- L10 NiFe (P4/mmm, #123), -1.2% isotropic strain within the (001) plane: MACE-MPA-0 (machine-learned potential) E(ε) − E(0) 3.024 meV/atom, mean in-plane stress σ∥ (positive = tensile) -3.632 GPa
- SnZrMoSe6 (P3m1, #156): DFT-PBE (remark: doubtful: it includes the strain energy of another functional's geometry) formation energy per atom -0.6 eV per atom
- CdAg (Pm-3m, #221): vdW-DF-C09 average volume per atom 18 Å3/atom; vs lab value: volume 18.46 Å³/atom (diffraction)
- β-MoSi2: PET-OMAD-S (machine-learned potential) average volume per atom 13 Å3/atom; vs lab value: MoSi2 (I4/mmm): volume 13.42 Å³/atom (diffraction)
- Mg3ZnS2Se2 (P3m1), on the lattice of Cd3ZnS2Se2: mBJ electron effective mass 0.31 m₀
- ErNbO4 (I-4m2, #119), +4.5% isotropic strain within the (001) plane: DFT-PBEsol spin polarization near the Fermi level -100 %, highest spin magnetic moment among all atomic sites 2.854 μ_B, E(ε) − E(0) 46.09 meV/atom, mean in-plane stress σ∥ (positive = tensile) 11.05 GPa
- In4BP5 (Cm), +2% biaxial strain in the (001) plane, other dimensions held: DFT-r2SCAN hole effective mass mh* harmonically averaged over directions 0.154 m₀, E(ε) − E(0) 8.901 meV/atom, mean in-plane stress σ∥ (positive = tensile) 3.171 GPa
- CaSO4 (F-43m, #216), ε_[001] = -0.5%, uniaxial: MACE-MPA-0+D3(BJ) (machine-learned potential) lowest optical phonon frequency at Γ (imaginary shown as negative) -67.40 cm^-1
- CrPCl, free-standing 2D crystal: DFT-r2SCAN (remark: doubtful) VBM depth below vacuum 6.7 eV
- HfW3Mo2N6 (P-3m1, #164), +2% biaxial (0001) strain at constant perpendicular cell length: DFT-PBEsol mean NN distance 2.201 angstrom, shortest Hf nearest-neighbour distance 2.284 angstrom, distance from Hf to its farthest first-shell neighbor 2.284 angstrom
- LaYTi2O6 (P4/mmm), on the lattice of LaYAl2O6: r²SCAN+rVV10 DOS within ~0.2 eV of EF 0.350 states/eV per atom
- Sr3CdIrO6 (R-3c, #167), +1.6% isotropic strain within the (0001) plane: HSEsol magnetic moment per atom 0.1 μB per atom
- TiPt2NiSi4 (Pm, #6), ε_[010] = +0.75%, uniaxial: DFT-PBE DOS within ~0.2 eV of EF 0.567 states/eV per atom, E(ε) − E(0) 0.277 meV/atom, uniaxial stress (tension positive) 0.759 GPa
- ordered Sn0.5Ge0.5Sb2Se4, free-standing 2D crystal: PBEsol+D3(BJ) (remark: doubtful) CBM depth below vacuum 5.3 eV
- ordered In0.5Al0.5P0.5Sb0.5 (Pmm2, #25): PET-MAD-S 1.6 (machine-learned potential) Hill-averaged shear modulus GH 27.97 GPa, VRH Young's modulus 72.23 GPa, Poisson's ratio (Voigt–Reuss–Hill average) 0.291, empirical-model Hv 4.224 GPa, polycrystalline longitudinal sound velocity 4.598 km s⁻¹, isotropic aggregate VS 2.496 km s⁻¹
- PbCr2SiO6 (P4mm, #99): DFT (LDA) (remark: doubtful: it includes the strain energy of another functional's geometry) formation energy per atom -1.8 eV per atom
- ordered PdTe0.5Se0.5 (P-6m2, #187), at a pressure of 3 GPa: DFT-PBEsol average volume per atom 22 Å3/atom
- PbCdCl4 (P2/m, #10): rev-vdW-DF2 hole effective mass mh* harmonically averaged over directions 1.387 m₀, Hill-averaged shear modulus GH 8.99 GPa, VRH Young's modulus 23.41 GPa, Poisson's ratio (Voigt–Reuss–Hill average) 0.301
- LuSc5Ta2O14 (C2, #5), +1.2% isotropic strain within the (001) plane: DFT-PBEsol average volume per atom 12 Å3/atom
- wurtzite ZnSe: r²SCAN+D3(BJ) calculated energy gap 2.0 eV; vs lab value: band gap 2.8 eV (wurtzite, 300 K, direct)
- ordered Cd0.75Zn0.25S0.75Se0.25 (P3m1, #156): Stillinger-Weber (force field) compression modulus 65 GPa
- HfSn3O8 (R-3m, #166): DFT-PBEsol average volume per atom 11 Å3/atom
- LaLuAl2O6 (I-42m, #121): DFT-PBEsol calculated Eg^dir 3.770 eV
- BaNbS3 (P6_3/mmc, #194): DFT-r2SCAN elastic stiffness coefficient c33 155.1 GPa, elastic stiffness coefficient c44 1.14 GPa, Poisson's ratio (Voigt–Reuss–Hill average) 0.392
- ordered Cd0.25Hg0.75Se0.25Te0.75 (P4/mmm, #123): DFT-r2SCAN (remark: doubtful: it includes the strain energy of another functional's geometry) formation energy per atom -0.1 eV per atom
- HfScTi2Si4 (Pm): PET-OMAD-S (machine-learned potential) formation energy per atom -0.9 eV per atom
- TiWGe (P-62m, #189): revPBE calculated energy gap 0.0 eV
- NiAs-type NiS, +2.4% isotropic strain within the (11-20) plane: DFT-PBEsol (remark: without LO-TO splitting) top zone-centre optical mode 280 cm^-1; vs lab value: unstrained NiS (R3m): highest zone-centre phonon 370 cm⁻¹ (Raman)
- Al3PAs2 (P3m1), +4.5% shear strain between [11-20] and [0001]: DFT-PBE electron effective mass 0.34 m₀
- ordered Hf0.5Ti0.5Si0.5Ge0.5 (Pm, #6), -2% isotropic strain within the (001) plane: DFT-PBEsol distance from Hf to its farthest first-shell neighbor 2.867 angstrom, ε⊥ (normal to the (001) plane) 2.032 %
- ZrPtSi (F-43m, #216): DFT-PBE density 9.082 g/cm³, mean NN distance 2.653 angstrom, lattice parameter along the a axis 6.126 angstrom, avg. NN distance at the Zr site (4 neighbors) 2.653 angstrom
- Fe2Pt3Ni3 (C2/m, #12), +2% isotropic strain within the (001) plane: MACE-MPA-0 (machine-learned potential) average volume per atom 14 Å3/atom